Computed values

formula & symmetry & case & method & remark & result & measured \\
\hline
K2Tl3InCl6 & C2 & - & r2SCAN+SOC & - & ΔH$_f$ -1.44 eV atom⁻¹ & - \\
GaAlB$_2$N$_4$ & Amm2 & - & OFR2 & - & electron band mass 0.47 mₑ & - \\
TiRuAl$_5$ & P4/mmm & - & HSE & - & DOS within ~0.2 eV of E$_F$ 0.296 states/eV per atom & - \\
Ga3AlN2P2 & Cm & - & r²SCAN & - & electron band mass 0.17 mₑ & - \\
ZnGa$_4$P$_4$S & R3m & - & DFT-LDA & doubtful: it includes the strain energy of another functional's geometry & ΔH$_f$ -0.51 eV atom⁻¹ & - \\
Al$_6$N$_5$As & P31m & - & r²SCAN & - & volumetric mass density 3.567 g/cm³; mean nearest-neighbor separation 1.937 Å; a 5.637 Å; lattice parameter c 5.191 Å; mean radius of the first coordination shell around the aluminum site 1.922 Å & - \\
GePtO4 & I41md & - & GGA-PBEsol & without LO-TO splitting & ω$_{max}$(Γ) 818 cm-1 & - \\
KIrS$_2$ & R3m & - & evGW0@PBEsol & - & calculated minimum direct band gap 2.110 eV & - \\
ReNiPdSe$_6$ & P312 & keeping the MnNiPdSe$_6$ lattice & rVV10 & without LO-TO splitting & ω$_{max}$(Γ) 225 cm-1 & - \\
aluminium antimonide (AlSb) & P4$_2$/mnm & -1.5% [110] uniaxial strain & r²SCAN & - & strain energy 1.113 meV per atom; σ (uniaxial, tension positive) -0.752 GPa & - \\
nickelous oxide (NiO) & P4$_2$/mmc & - & HISS & - & cell volume per atom 9.6 Å^3/atom & NiO (Fm-3m): volume = 9.08 Å³/atom (diffraction) \\
Nb$_4$Ta$_3$TiSi$_4$ & C2/m & - & r2SCAN+SOC & - & ΔH$_f$ -0.54 eV atom⁻¹ & - \\
CsKSb$_2$SSe$_3$ & P1 & ε$_{biax}$ = -2.25% in the (001) plane, all other strains zero & r2SCAN+D3(BJ)-ATM & - & average high-frequency dielectric constant 5.322; directionally averaged long-wavelength refractive index 2.307 & - \\
SrIrGe$_2$ & R$\bar{3}$m & (0001)-plane biaxial strain: +2.25% & r²SCAN & without LO-TO splitting & ω$_{max}$(Γ) 180 cm-1 & - \\
HfPtSe$_3$Te & P3m1 & ε$_{biax}$ = +1.5% in the (0001) plane, all other strains zero & HSE06+D3(BJ) & - & calculated band gap 0.00 eV & - \\
LaLu$_2$Cu & P4mm & - & optPBE-vdW & - & DOS within ~0.4 eV of E$_F$ 1.319 states/eV per atom & - \\
zinc-blende ZnS & - & -2% [001] uniaxial strain & GGA-PBEsol & - & strain energy 1.556 meV per atom; σ (uniaxial, tension positive) -1.103 GPa & - \\
Y2Cu2Sn & Cmmm & - & r²SCAN & - & cell volume per atom 21.2 Å^3/atom & - \\
TaNi$_2$ & Immm & - & GGA-PBEsol & - & calculated band gap 0.00 eV & - \\
HfMoGe & Pnma & +0.5% biaxial strain in the (010) plane & HISS & - & DOS within ~0.4 eV of E$_F$ 0.300 states/eV per atom; strain energy 0.728 meV per atom; average in-plane stress (tensile positive) 1.443 GPa & - \\
magnesite (magnesium carbonate) & R$\bar{3}$c & P = 5 GPa & r²SCAN & - & cell volume per atom 8.9 Å^3/atom & MgCO3 (R-3c) at ambient pressure: volume = 9.30 Å³/atom (diffraction) \\
Mn$_5$Ge & Cmmm & - & PET-OMat-S (machine-learned potential) & - & ΔH$_f$ -0.09 eV atom⁻¹ & - \\
HfTaB$_4$ & P6/mmm & - & r²SCAN & - & product of resistivity and electron mean free path along the c direction 9.760 10⁻¹⁶ Ω m² & - \\
CoNiCu & Imm2 & - & r²SCAN & - & calculated band gap 0.00 eV & - \\
K$_2$InH$_5$ & P4/mmm & - & PBEsol+D3(BJ) & - & electron band mass 0.39 mₑ & - \\
KF$_2$ & R$\bar{3}$m & - & DFT-LDA & - & cell volume per atom 18.7 Å^3/atom & - \\
Ga$_2$Al$_2$N$_3$As & P3m1 & (0001)-plane biaxial strain: +2% & PET-MAD-S 1.6 (machine-learned potential) & - & lowest Γ-point phonon frequency excluding acoustic modes (imaginary reported as negative) 81.73 cm-1 & - \\
Li$_3$SbSe$_3$S & Cm & - & HSE & - & a 8.308 Å; lattice parameter b 8.337 Å; lattice parameter c 6.980 Å; volumetric mass density 3.501 g/cm³; mean nearest-neighbor separation 2.436 Å; angle between the a and c axes of the conventional cell 126.1 degrees & - \\
Ti$_4$Co$_7$Ni & P2/m & P = 20 GPa & optB86b-vdW & - & DOS within ~0.4 eV of E$_F$ 1.273 states/eV per atom & - \\
MnCu2Ga & Fm-3m & - & PET-OMat-S (machine-learned potential) & - & ΔH$_f$ -0.05 eV atom⁻¹ & - \\
C$_3$Si$_7$ & Imm2 & - & GGA-PBEsol & - & DOS within ~0.2 eV of E$_F$ 0.167 states/eV per atom & - \\
CuAgIn$_2$Se$_2$Te$_2$ & P1 & - & BEEF-vdW & without LO-TO splitting & ω$_{max}$(Γ) 182 cm-1 & - \\